First-principles data

In2Se (Cmcm), (001) surface, 6.0 Å film
functional: SOGGA
electron work function: 3.4 eV

cubic GeNiRh2 (#225), (1 1 0) surface plane, slab thickness = 8.3 Å
functional: r2SCAN
electron work function: 4.7 eV

monoclinic CFeGe2MnSc2 (#8), (0 1 0) surface plane, slab thickness = 9.2 Å
functional: r2SCAN
remark: doubtful
electron work function: 4.0 eV

rhombohedral AuBaMgZn (#160), (11-20) surface plane, slab thickness = 9.4 Å
functional: mBEEF
electron work function: 3.2 eV

tetragonal Co5FeNi2 (#139), (1 0 0) surface plane, slab thickness = 5.2 Å
functional: HSE06
remark: doubtful: the cells may be in different spin or electronic states, so their differences needn't come from the stated change
electron work function: 4.2 eV

tetragonal Ag4Au5Ge (#123), (1 0 1) surface plane, slab thickness = 11.4 Å
functional: r2SCAN+SOC
electron work function: 4.6 eV

hexagonal AsLa2Pd2Si (#187), (11-20) surface plane, slab thickness = 10.7 Å
functional: PBEsol
electron work function: 3.8 eV

Ta2WMo2 (Fmm2), (010) surface, 4.6 Å film
functional: PBEsol
electron work function: 4.7 eV

hexagonal AlCu3Ti2 (#194), (10-10) surface plane, slab thickness = 8.5 Å
functional: r2SCAN
electron work function: 4.0 eV

rhombohedral Ga2MgPd4Sc (#166), (10-10) surface plane, slab thickness = 6.4 Å
functional: optPBE-vdW
electron work function: 4.0 eV

MgCe2Ni2 (P4/mbm), (100) surface, 3.7 Å film
functional: r2SCAN
electron work function: 2.3 eV

Ca5Mg4Y (P4/mmm), (110) surface, 10.9 Å film
functional: r2SCAN
electron work function: 3.0 eV

rhombohedral AuInLaPd (#160), (11-20) surface plane, slab thickness = 4.7 Å
functional: r2SCAN
electron work function: 3.0 eV

Ca4Ag2InGa (R-3m), (11-20) surface, 5.2 Å film
functional: LDA
electron work function: 2.3 eV

hexagonal aluminium diboride (#191), (10-11) surface plane, slab thickness = 18.3 Å
functional: PBEsol
electron work function: 4.4 eV

ZrPd2Zn2, (100) film, about 11 Å thick (on the ordered crystal's own axes), with Ni for the outermost Pd
functional: r2SCAN
electron work function: 4.5 eV

hexagonal Ge2Mo3SiTi3 (#189), (10-10) surface plane, slab thickness = 12.0 Å
functional: optPBE-vdW
electron work function: 4.3 eV

tetragonal europium(III) oxybromide (#129), (1 0 0) surface plane, slab thickness = 9.9 Å
functional: PBEsol
electron work function: 5.2 eV

orthorhombic C6Ta5Zr (#65), (0 1 0) surface plane, slab thickness = 13.4 Å
functional: PBEsol
electron work function: 3.8 eV

tetragonal AuNb2V (#123), (1 1 0) surface plane, slab thickness = 4.6 Å
functional: MGGAC
electron work function: 4.3 eV

trigonal C2HfNTi2 (#156), (11-20) surface plane, slab thickness = 6.2 Å
functional: r2SCAN
electron work function: 3.3 eV

CrRh2 (P63/mmc), (0001) surface, 12.7 Å film
functional: SCAN+rVV10
electron work function: 4.6 eV

tetragonal Ir2V (#141), (0 0 1) surface plane, slab thickness = 11.5 Å
functional: v2-sregTM
remark: doubtful
electron work function: 5.2 eV

rutile-type molybdenum(IV) oxide, (1 1 0) surface plane, slab thickness = 13.9 Å
functional: HISS
electron work function: 5.9 eV
experiment: MoO2 (monoclinic distorted rutile, P21/c): work function = 5.15 eV (VLEED)